First-principles data

1. manganese titanium vanadium oxide (MnTi₃V₈O₂₈) [R-3, no. 148]: DFT (r2SCAN) calculated band gap 2.2 eV
2. LaSbOSe₂ [P4/nmm, no. 129]: hybrid DFT (HSE06) calculated band gap 0.2 eV [measured: band gap 1.0 eV (powder, diffuse reflectance)]